DFT results

ReNiSn in P4/nmm, #129
functional: DFT-PBEsol
volume: 16.4 Å³ per atom

YHfGe in P4/nmm
functional: MACE-MPA-0 (machine-learned potential)
volume: 22.8 Å³ per atom

MnPdN2 in I-42d
functional: PET-OMat-S (machine-learned potential)
volume: 11.3 Å³ per atom

α-carbon monoxide, external pressure of 1.5 GPa
functional: r²SCAN+D3(BJ)
volume: 16.5 Å³ per atom

Mn6InGa3Al2 in Cm, #8
functional: DFT (r2SCAN)
volume: 14.3 Å³ per atom

C4H4N6Te5 in P2_1/c, #14
functional: rVV10
volume: 18.5 Å³ per atom

Ca2RuSbO6 in C2/m
functional: MACE-MPA-0 (machine-learned potential)
volume: 12.5 Å³ per atom

SrTaH7 in P2_1/m, #11, external pressure of 12 GPa
functional: DFT (r2SCAN)
volume: 8.3 Å³ per atom

PrFeSi in P4/nmm, #129
functional: SevenNet-0 (machine-learned potential)
remark: doubtful: it relaxed to a cell whose proportions differ from the given one's by over 8%
volume: 19.7 Å³ per atom

PtSbSe in P2_13, #198
functional: DFT-PBEsol
volume: 21.1 Å³ per atom

GaAl4N5 in I-4, #82, +2% uniaxial deformation along [110]
functional: PET-OMat-S (machine-learned potential)
volume: 11.0 Å³ per atom

KNaPo in P4/nmm, #129
functional: PET-MAD-S 1.6 (machine-learned potential)
volume: 36.7 Å³ per atom

Ag2Cu3Al5 in Cm, -2.4% biaxial strain in the (100) plane
functional: DFT-PBEsol
volume: 14.6 Å³ per atom

Ti2Si2MoC5 in P3m1, #156, P3m1 configuration, 12% heteroatomic pairs
functional: DFT-PBEsol
volume: 11.8 Å³ per atom

Sr2Sn in Pnma, #62
functional: MACE-MPA-0 (machine-learned potential)
volume: 37.8 Å³ per atom
measured: volume 37.94 Å³/atom (diffraction)

ZrCu2Si in P63/mmc
functional: DFT-PBEsol
volume: 14.4 Å³ per atom